When AlCuCl2Br2 (Cm, monoclinic) (-2% uniaxial strain along [010]) is calculated with PBE+D3(BJ), the a-axis length is 12.08 Å, the b-axis length is 3.505 Å, the lattice constant c is 6.586 Å, the mass density is 3.867 g/cc, the mean nearest-neighbour distance is 2.404 Å and the minimum first-shell distance around Cl is 2.280 Å.
When Pt4Pd2Ge3 (platinum palladium germanide) (Amm2, orthorhombic) is calculated with DFT-r2SCAN, the D(E) averaged from about 0.2 eV below to about 0.2 eV above E_F is 0.251 states/eV per atom.
We ran DFT (LDA) on ZrTi2N3 (zirconium titanium nitride) (C2/m, monoclinic) (+2.4% biaxial strain in the (010) plane, other dimensions held) and found that its D(E) averaged from about 0.4 eV below to about 0.4 eV above E_F is 0.417 states/eV per atom.
When WTeO6 (P4mm, tetragonal) is calculated with DFT-PBEsol (remark: doubtful), the reciprocal of the direction-averaged inverse hole effective mass is 1.440 m₀.
We ran MACE-MPA-0 (machine-learned potential) on TaMoN (tantalum molybdenum nitride) (P4/nmm, tetragonal) and found that its ΔH_f is -0.82 eV/atom.
We ran DFT (LDA) on ZnSnO2 (P4mm) and found that its volume per atom is 15.8 Å3/atom.
When MgGeO2 (Pm, monoclinic) is calculated with DFT-PBE, the calculated minimum vertical band gap is 1.512 eV.
When WMoN2 (tungsten molybdenum nitride) (P3m1, trigonal) (-1% biaxial strain in the (0001) plane) is calculated with DFT-PBE, the volume per atom is 10.1 Å3/atom.
When a sheet of Ti2Cl3Br3 is calculated with PW91, the maximum local spin moment is 0.793 Bohr magnetons.
When a sheet of HfW2S3Se3 (+1% biaxial strain in its plane) is calculated with DFT (LDA) (remark: doubtful), the electron affinity χ is 5.59 eV.
When Rb2P3 (Fmmm) is calculated with DFT-HSE06, the calculated minimum vertical band gap is 1.376 eV.
When InGaTe2 (indium gallium telluride) (P-6m2, hexagonal) is calculated with PBE+D3(BJ), the a-axis length is 4.189 Å, the lattice constant c is 17.15 Å, the mass density is 5.605 g/cc and the mean nearest-neighbour distance is 2.694 Å.
We ran MACE-MPA-0 (machine-learned potential) on Ni6InAs (P4/mmm) (+1.2% biaxial strain in the (100) plane) and found that its E_strain is 2.175 meV/atom and its average in-plane normal stress (+ tensile, − compressive) is 2.267 GPa.
When RbMnTe2 (rubidium manganese telluride) (I-4m2, tetragonal) is calculated with DFT (LDA), the D(E) averaged from about 0.2 eV below to about 0.2 eV above E_F is 0.443 states/eV per atom, the average electron speed at the Fermi level is 3.602 10⁵ m/s, the DOS spin polarization near E_F is 99.80 % and the maximum local spin moment is 3.712 Bohr magnetons.
When SrZn2Sb2 (strontium zinc antimonide) (P-3m1, trigonal) (at 8 GPa) is calculated with RPBE+SOC, the volume per atom is 24.9 Å3/atom. Measurements on SrZn2Sb2 (P-3m1) at ambient pressure find a volume of 27.06 Å³/atom (diffraction).
When the Ti-Pt-Cu-Al compound Ti3Pt2CuAl6 (Imm2, orthorhombic) is calculated with DFT-PBE, the D(E) averaged from about 0.4 eV below to about 0.4 eV above E_F is 0.517 states/eV per atom.
We ran MACE-MPA-0 (machine-learned potential) on Ge2PbC3 (P3m1, trigonal) (remark: doubtful: it includes the strain energy of another functional's geometry) and found that its ΔH_f is 0.89 eV/atom.
When Zr3Ge3N8 (C2) is calculated with DFT-r2SCAN, the volume per atom is 12.8 Å3/atom.
When NbCrCSi (R3m, rhombohedral) is calculated with PET-OMat-S (machine-learned potential), the ΔH_f is -0.21 eV/atom.
We ran DFT (LDA) on BST50 (BaSrTi2O6) (P4/mmm, tetragonal) and found that its volume per atom is 11.9 Å3/atom.
When silver bismuthate (AgBiO3) (R-3, rhombohedral) is calculated with DFT-PBEsol (remark: doubtful), the D(E) averaged from about 0.2 eV below to about 0.2 eV above E_F is 0.245 states/eV per atom.
We ran DFT-PBEsol on iron (Fe) (Im-3m, cubic) and found that its D(E) averaged from about 0.2 eV below to about 0.2 eV above E_F is 0.948 states/eV per atom, its average electron speed at the Fermi level is 4.158 10⁵ m/s, its DOS spin polarization near E_F is 45.09 %, its Hill-averaged shear modulus G_H is 98.97 GPa, its VRH Young's modulus is 257.8 GPa and its elastic stiffness constant C11 is 313.6 GPa. When it is measured, the shear modulus is 83 GPa (bcc), the Young's modulus is 211.4 GPa (bcc) and the C11 is 234 GPa (bcc, single crystal, 298 K).
We ran PBE+D3(BJ) on NbMo3S8 (niobium molybdenum sulfide) (P-6m2, hexagonal) (+3% biaxial strain in the (0001) plane) and found that its E_strain is 24.17 meV/atom and its average in-plane normal stress (+ tensile, − compressive) is 7.294 GPa.
When cubic spinel trimanganese tetraoxide is calculated with PET-OMat-S (machine-learned potential) (remark: without LO-TO splitting), the highest phonon wavenumber at q = 0 (without LO–TO splitting) is 519 1/cm. As measured, Mn3O4 (tetragonal spinel, I41/amd) has a highest zone-centre phonon of 660 cm⁻¹ (single crystal, 300 K, Raman scattering).